First-principles data

Compound; Space group; Case; Theory; Remark; Result; measured
AlH3; R-3c; -; PW91; -; cell volume per atom 9 A^3/atom; AlH3 (Pnnm): volume = 9.52 Å³/atom (293 K, diffraction)
SnSi₅C₆; R3, #146; -; MACE-MPA-0 (machine-learned potential); -; formation energy per atom 0.0 eV per atom; -
Cs2InBiBrCl5; I4mm; -1.5% uniaxial strain along [001]; PET-OMat-S (machine-learned potential); -; "strain energy per atom 0.697 meV per atom; uniaxial tensile stress (negative in compression) -0.399 GPa"; -
intermetallic LaPdRuSn₂; I4̄m2, #119; +0.8% uniaxial strain along [001]; PET-OMAD-S (machine-learned potential); -; cell volume per atom 22 A^3/atom; -
Ge11Sn; Cm; -; PBE; doubtful: it includes the strain energy of another functional's geometry; formation energy per atom 0.0 eV per atom; -
In₂SiF₆; Fm3̄m, #225; -; r2SCAN; doubtful; harmonic average of the effective mass of holes over crystal directions 4.986 mₑ; -
Sn₂SeO₃; R3̄m, #166; -; r2SCAN; -; cell volume per atom 17 A^3/atom; -
Mg₆N₂PSb; P4/mmm, #123; -1.2% uniaxial strain along [110]; PBEsol; -; cell volume per atom 15 A^3/atom; -
Ga4PN2Sb; I-42m; -; PET-OMAD-S (machine-learned potential); -; "c44 55.66 GPa; Poisson's ratio (Hill) 0.281; calculated Vickers hardness (empirical relation) 7.606 GPa; polycrystalline longitudinal elastic wave velocity vl 5.416 km s⁻¹; polycrystalline shear wave velocity 2.989 km s⁻¹; θD^el 386.2 K"; -
BaSb2; P21/m; +1.5% biaxial strain in the (001) plane; r2SCAN; -; "cell parameter a 5.296 Å; unit cell dimension b 4.477 Å; length of lattice vector c 9.461 Å; density ρ 5.751 g/cm³; nearest-neighbor distance averaged over all atoms 3.133 Å; minimum first-shell coordination distance d_min of Sb 2.913 Å"; -
CuPt-ordered In₀.₅Ga₀.₅As; -; -2% biaxial strain in the (0001) plane; PBEsol; without LO-TO splitting; top zone-centre optical mode 250 cm⁻¹; -
ordered In₀.₂Ga₀.₂Al₀.₆P; Imm2, #44; +1.2% biaxial strain in the (010) plane; PBEsol; -; "harmonic average of the effective mass of holes over crystal directions 0.304 mₑ; strain energy per atom 3.065 meV per atom; mean in-plane stress σ∥ (positive = tensile) 1.947 GPa"; -